PBE+D3(BJ) run on Cd2SbPS6 (Cm), sheet, 2 layers finished: reciprocal of the direction-averaged inverse hole effective mass = 0.626 m_e
PET-MAD-S 1.6 (machine-learned potential) run on As5 Ga6 N1 (#157) finished: vL (polycrystal) = 5.037 km/s, polycrystalline transverse sound velocity = 2.936 km/s, θD from elastic constants = 354.6 K
PBEsol run on corundum-type In2O3 (#167) finished: V/N = 12.8 Å3/atom; vs lab value: volume 12.61 Å³/atom (diffraction)
PET-OMat-S (machine-learned potential) run on 4H-Ag finished: V/N = 17.8 Å3/atom; vs lab value: volume 18.04 Å³/atom (diffraction)
SevenNet-0 (machine-learned potential) run on Hf1 O8 Ti1 Zr2 (#21) finished: formation energy per atom = -3.33 eV per atom
PBE run on C2 Ga1 V1 (#186) finished: a-axis lattice constant = 3.314 Å, lattice parameter c = 10.53 Å, density = 4.798 g/cm³, average distance from each atom to its closest neighbor = 1.925 Å, minimum nearest-neighbour distance = 1.830 Å
PBE run on Mo1 Nb1 S8 Ta2 (#47) finished: V/N = 20.0 Å3/atom
PBE+D3(BJ) run on ordered Sn0.5Si0.5O2 (#113) finished: calculated largest energy gap near the Fermi level = 1.554 eV, calculated electronic gap between occupied and empty levels = 1.554 eV
LDA run on Ag1 Al2 Cu1 (#99) (remark: doubtful) finished: ⟨vF⟩ = 7.795 10⁵ m/s
rSCAN run on Ge1 Si5 (#2) finished: calculated largest energy gap near the Fermi level = 0.778 eV, calculated electronic gap between occupied and empty levels = 0.778 eV
PBE run on Al2 As1 Ga1 Sb2(100) slab (#44), 6.4 Å film finished: conduction band minimum below the vacuum level = 4.78 eV
PW91 run on fluorite CdF2(111) slab, 9.5 Å film (remark: doubtful: it includes the strain energy of another functional's geometry) finished: surface energy per unit area = 0.33 J/m2